compound  space group  case  method  remark  result  lab value
H4MnO2Br2  C2/m  -  DD-RSH-CAM  not the ground state  calculated largest gap near E<sub>F</sub> 6.277 eV; calculated HOMO-LUMO energy gap ΔE<sub>HL</sub> 6.277 eV; maximum spin magnetic moment on a single atom 4.507 Bohr magnetons  -
HfSnGe<sub>2</sub>O<sub>7</sub>  C2, monoclinic  Ga-for-Ge substitution, 25% Ga  DFT-PBEsol  -  calculated largest gap near E<sub>F</sub> 1.770 eV; calculated HOMO-LUMO energy gap ΔE<sub>HL</sub> 0.000 eV  -
Ga<sub>4</sub>In<sub>4</sub>As<sub>3</sub>Sb<sub>5</sub>  P1, triclinic  neutral Sb antisite on the Ga site (site 4 of 4), 32-atom cell  DFT-HSE06  -  calculated largest gap near E<sub>F</sub> 0.468 eV; calculated HOMO-LUMO energy gap ΔE<sub>HL</sub> 0.468 eV  -
Mg2Hg3Zn2Te7  Cm  Sb substituting for Te (site 5 of 7), 7.14% Sb  AK13  -  calculated largest gap near E<sub>F</sub> 1.149 eV; calculated HOMO-LUMO energy gap ΔE<sub>HL</sub> 0.000 eV  -
ReI<sub>3</sub>  P2<sub>1</sub>/m, monoclinic  -  DFT-HSE06  -  calculated largest gap near E<sub>F</sub> 1.334 eV; calculated HOMO-LUMO energy gap ΔE<sub>HL</sub> 1.334 eV  -
Al<sub>2</sub>CaO<sub>4</sub>  P2<sub>1</sub>/m, monoclinic  C-for-O substitution (site 2 of 4), 1 in 32  DD-r2SCANH  -  calculated largest gap near E<sub>F</sub> 4.363 eV; calculated HOMO-LUMO energy gap ΔE<sub>HL</sub> 4.363 eV; net magnetic moment of the simulation cell (spin only) 2 Bohr magnetons; maximum spin magnetic moment on a single atom 1.083 Bohr magnetons  -
Al<sub>3</sub>Ga<sub>2</sub>InN<sub>6</sub>  P31m, trigonal  Sn-for-Ga substitution, 1 in 6  MVS  -  calculated largest gap near E<sub>F</sub> 2.604 eV; calculated HOMO-LUMO energy gap ΔE<sub>HL</sub> 0.000 eV  -
SnHfSSe<sub>3</sub>  -  two-dimensional (2D) nanosheet  HISS  -  calculated largest gap near E<sub>F</sub> 1.730 eV; calculated HOMO-LUMO energy gap ΔE<sub>HL</sub> 1.730 eV  -
NbCu<sub>3</sub>Se<sub>3</sub>Te  R3m, rhombohedral  neutral Se antisite on the Te site, 32-atom cell  DFT-HSE06  -  calculated largest gap near E<sub>F</sub> 1.970 eV; calculated HOMO-LUMO energy gap ΔE<sub>HL</sub> 1.970 eV  -
orthorhombic ZnCu<sub>2</sub>GeS<sub>4</sub>  -  -  DFT-HSE06  -  calculated largest gap near E<sub>F</sub> 1.779 eV; calculated HOMO-LUMO energy gap ΔE<sub>HL</sub> 1.779 eV  band gap = 2.25 eV (wurtz-stannite, direct)
AuBa<sub>2</sub>P  R3m, rhombohedral  -  vdW-DF-cx  -  calculated largest gap near E<sub>F</sub> 0.776 eV; calculated HOMO-LUMO energy gap ΔE<sub>HL</sub> 0.776 eV  -
Ga<sub>5</sub>InSe<sub>5</sub>S  Cm, monoclinic  -  PBEsol+D3(BJ)  -  calculated largest gap near E<sub>F</sub> 0.824 eV; calculated HOMO-LUMO energy gap ΔE<sub>HL</sub> 0.824 eV  -
MgGeO<sub>3</sub> ilmenite  -  S-for-O substitution, 4.17% S  DFT-HSE06  -  calculated largest gap near E<sub>F</sub> 4.731 eV; calculated HOMO-LUMO energy gap ΔE<sub>HL</sub> 4.731 eV  undoped MgGeO3 (Pbca): optical gap = 5.68 eV (polycrystal, 295 K, diffuse reflectance)
MoWSe<sub>3</sub>Te  Pmm2, orthorhombic  S-for-Se substitution (site 2 of 3), 1 in 12  r2SCAN+D3(BJ)  -  calculated largest gap near E<sub>F</sub> 0.694 eV; calculated HOMO-LUMO energy gap ΔE<sub>HL</sub> 0.694 eV  -
SnPb<sub>2</sub>MgTe<sub>4</sub>  P2/m, monoclinic  neutral Li in an interstitial position, 32-atom cell  DFT-r2SCAN  -  calculated largest gap near E<sub>F</sub> 0.323 eV; calculated HOMO-LUMO energy gap ΔE<sub>HL</sub> 0.000 eV  -
AlGaTeS  P3m1, trigonal  -  HSE06+D3(BJ)  -  calculated largest gap near E<sub>F</sub> 1.430 eV; calculated HOMO-LUMO energy gap ΔE<sub>HL</sub> 1.430 eV  -